Within PBE+D3(BJ), Al<sub>3</sub>In<sub>2</sub>As<sub>5</sub> (C2, monoclinic) (+2% biaxial strain in the (001) plane) is found to have a hole mass (harmonic mean over directions) of 0.110 m_e.
Within HSE06@PBE, an ultrathin sheet of Sb<sub>2</sub>SeTe<sub>2</sub> (-1% uniaxial strain along a shortest lattice vector) is found to have a calculated smallest direct gap of 1.181 eV.
MoWGeSi<sub>3</sub> (P4mm, tetragonal) (+2% biaxial strain in the (001) plane) was studied in r2SCAN, where its density of states within about 0.2 eV of the Fermi level equals 0.083 states/eV per atom, its energy relative to the unstrained cell equals 16.00 meV/atom and its mean in-plane stress, positive in tension equals 9.010 GPa.
face-centered cubic palladium was studied in r2SCAN, where its elastic constant C44 equals 63.27 GPa, its Poisson's ratio (Hill average) equals 0.395, its longitudinal speed of sound in a polycrystal equals 4.531 km/s, its transverse speed of sound in a polycrystal equals 1.891 km/s and its elastic Debye temperature equals 258.2 K. In experiments on it, the C44 is 71.73 GPa (fcc, single crystal, 300 K, adiabatic), the Poisson's ratio is 0.39 (296 K, annealed), the longitudinal speed of sound is 4540 m/s (fcc, 293 K), the transverse speed of sound is 2.005 km/s (cubic, 0 K) and the Debye temperature is 275 K (fcc, calorimetric, approximate).
Within PBEsol, In<sub>2</sub>Sc<sub>3</sub>N<sub>5</sub> (I4/mmm, tetragonal) (-0.75% biaxial strain in the (110) plane) is found to have a strain normal to the (110) plane of 0.534 %.
Ge<sub>3</sub>Si (R-3m, rhombohedral) (+1% biaxial strain in the (0001) plane) was studied in PBE (remark: without LO-TO splitting), where its highest zone-center phonon frequency equals 448 cm⁻¹.
Ti<sub>3</sub>SnO<sub>8</sub> (Cmmm, orthorhombic) was studied in GFN1-xTB (tight binding), where its volume equals 9.2 Å³ per atom.
Within PBE, wolframite-type nickel(II) tungstate (+1.5% biaxial strain in the (001) plane) is found to have a net magnetic moment of 0.33 μB per atom.
Within PBE0, Hg<sub>4</sub>Te<sub>3</sub>Se (P-43m, cubic) is found to have a calculated band gap of 0.77 eV.
Within LDA, Sr<sub>2</sub>AsF (P4/mmm, tetragonal) (-2% biaxial strain in the (001) plane) is found to have a lowest optical phonon at the zone centre (negative if imaginary) of -33.33 cm⁻¹.
Within r2SCAN, HfCoLi<sub>2</sub>F<sub>8</sub> (I-4, tetragonal) is found to have a net magnetic moment of 0.25 μB per atom.
Zn<sub>3</sub>CdS<sub>4</sub> (P3m1, trigonal) was studied in r2SCAN, where its calculated smallest direct gap equals 2.113 eV. Experiment gives Cd0.25Zn0.75S (alloy, P63mc) a band gap of 3.2 eV (film, optical absorption).
Within PBE+U, Rb6TiCrO7 (Pc) is found to have a formation energy of -2.21 eV per atom.
BaPbHf2O6 (P4/mmm) (-3% biaxial strain in the (001) plane) was studied in HSE06@PBE, where its calculated smallest direct gap equals 4.724 eV.
Within MACE-MPA-0 (machine-learned potential), Fe<sub>2</sub>KS<sub>6</sub> (Fd-3m, cubic) (at 4 GPa) (remark: not the ground state) is found to have a volume of 18.9 Å³ per atom.
Within PBE+D3(BJ), Mo2SSe2Te (Cm) is found to have a formation energy of -0.63 eV per atom.